Calculated properties

As measured, CuO (C2/c) has a volume of 10.11 Å³/atom (diffraction). monoclinic cupric oxide was studied in r2SCANh, where its volume per atom equals 10.6 A^3/atom. Within DFT-r2SCAN, MnCo [Imma] is found to have a Weiss temperature θW of 605 K. Within r2SCAN+rVV10, the 193Ir Mössbauer spectrum of MnIrBr6 [P-31m] is found to have a ΔEQ(Ir) of -1.06 mm/s, a principal component of the electric field gradient at the iridium site of -6.87 ×10²¹ V/m² and a (Vxx − Vyy)/Vzz at the Ir site of 0.00. Ca on Ba's site in Ba3Ca2Si2N6 [C2/c] (site 4e at 0 0.1 0.25, in the growth that favours it most) was studied in r2SCAN with HSE06 band edges, where its formation energy (charge +1, Fermi level at VBM) equals 0.12 eV and its formation energy (charge 0, Fermi level at VBM) equals 0.32 eV. Within r2SCAN+U, Eu2Pt2In [C2/c] is found to have a magnetic transition temperature (MFA) of 50 K, a Weiss temperature θW of 50 K and a magnon bandwidth of 5.9 meV. Within r2SCAN with spin–orbit coupling, Li2AgSn2 [I41/amd] (remark: The undoped crystal's own electrons and holes change the coefficient by 10 μV/K or more up to 10²¹ per cm³ at 300 K, up to 10²¹ at 600 K and up to 10²¹ at 900 K, and the second set's often at heavier doping and lower temperature too. Those values hang on the overlap, and on giving electrons and holes the same relaxation time. r2SCAN can close a real gap) is found to have a thermoelectric power of the undoped crystal at 300 K of 6 μV K⁻¹. Within DFT-r2SCAN, MoRh4Ir [Cmmm] is found to have a magnitude of the Ir quadrupole coupling constant of 103 MHz and a highest nuclear quadrupole resonance frequency of iridium of 54.2 MHz. A Pb atom occupying a Bi lattice site in Bi12SnO20 [I23] (growth conditions giving the lowest defect formation energy) was studied in r2SCAN with HSE06 band edges, where its formation energy (charge +1, Fermi level at VBM) equals -0.02 eV. Within DFT-r2SCAN, Mo5Cr [Cmmm] is found to have a mean spins by Hirshfeld partitioning (Cr) of 1.15 μB. N on the O site in Hf2ON2 [P1] (Wyck. 1a, frac. coords. 0.24 0.78 0.74, most defect-favoring growth limit) was studied in r2SCAN with HSE06 band edges (remark: further charges may be stable), where its formation energy (charge 0, Fermi level at VBM) equals 1.41 eV and its formation energy (charge -1, Fermi level at VBM) equals 1.81 eV. Zr3Ir [Cmcm] was studied in DFT-r2SCAN, where its principal component of the electric field gradient at the iridium site equals 35.9 ×10²¹ V/m², its (Vxx − Vyy)/Vzz at the Ir site equals 0.08, its magnitude of the Ir quadrupole coupling constant equals 708 MHz and its highest nuclear quadrupole resonance frequency of iridium equals 355 MHz. Within r2SCAN+U, ZnMn2GeO6 [R3] is found to have an rms atomic displacement of zinc per Cartesian direction at 0 K of 0.043 angstrom, an rms atomic displacement of manganese per Cartesian direction at 0 K of 0.038 angstrom, an rms atomic displacement of germanium per Cartesian direction at 0 K of 0.034 angstrom and an rms atomic displacement of oxygen per Cartesian direction at 0 K of 0.053 angstrom. A Ni atom occupying a Sc lattice site in pyrochlore-type scandium disilicate (growth conditions giving the lowest defect formation energy) was studied in r2SCAN with HSE06 band edges, where its formation energy for EF in the middle of the band gap equals -0.08 eV. Within DFT-r2SCAN, Sr2IrPt3Si4 [P-4m2] is found to have a principal component of the electric field gradient at the iridium site of -5.87 ×10²¹ V/m² and a (Vxx − Vyy)/Vzz at the Ir site of 0.00. Within r2SCAN+rVV10, SnSe on BiTeI (remark: unreliable, as it has next to no gap) is found to have an interface dipole of -0.012 eV. Within DFT-r2SCAN, SrPtRuO6 [P312] is found to have an rms atomic displacement of strontium per Cartesian direction at 0 K of 0.043 angstrom, an rms atomic displacement of platinum per Cartesian direction at 0 K of 0.028 angstrom, an rms atomic displacement of ruthenium per Cartesian direction at 0 K of 0.033 angstrom and an rms atomic displacement of oxygen per Cartesian direction at 0 K of 0.058 angstrom. Mn3PdAl4 [Pmmm] was studied in r2SCAN with spin–orbit coupling, where its μ_orb of Pd (spins ∥ a) equals 0.011 μ_B. Within DFT-r2SCAN, VMoNiIr [Pmmm] is found to have a magnitude of the Mo quadrupole coupling constant of 0.954 MHz and a highest nuclear quadrupole resonance frequency of molybdenum of 0.258 MHz. Within DFT-r2SCAN, LaAuO3 [P21/m] is found to have a principal component of the electric field gradient at the gold site of 18.5 ×10²¹ V/m² and a (Vxx − Vyy)/Vzz at the Au site of 0.66. Cl on O's site in Ta9VO25 [I-4] (site 8g at 0.06 0.43 0.49, in the growth that favours it most) was studied in r2SCAN with HSE06 band edges, where its formation energy for EF in the middle of the band gap equals 0.29 eV. Within r2SCAN+rVV10 with HSE06 band edges, a Mn atom occupying a Zn lattice site in Cd2ZnTe2Se [Cmc21] (growth conditions giving the lowest defect formation energy) (remark: further charges may be stable) is found to have a formation energy for EF in the middle of the band gap of 0.10 eV. Within DFT-r2SCAN, NbRhIrZn [I-4m2] is found to have a principal component of the electric field gradient at the iridium site of 7.51 ×10²¹ V/m², a (Vxx − Vyy)/Vzz at the Ir site of 0.00, a magnitude of the Ir quadrupole coupling constant of 148 MHz and a highest nuclear quadrupole resonance frequency of iridium of 74.0 MHz. NiAs-type chromium antimonide was studied in r2SCAN with spin–orbit coupling, where its orbital moment of Cr for c-axis magnetisation equals 0.010 μ_B and its μ_orb of Cr (spins ∥ a) equals 0.004 μ_B. Within r2SCAN with spin–orbit coupling, PtP2O7 [P21/c] is found to have a ratio of electrical conductivity to relaxation time along the highest-conductivity axis at 900 K without doping of 6.5e-05 ×10¹⁸ per Ω m s and a relaxation-time-normalized conductivity at 900 K (undoped, second-highest principal value) of 4.5e-05 ×10¹⁸ per Ω m s.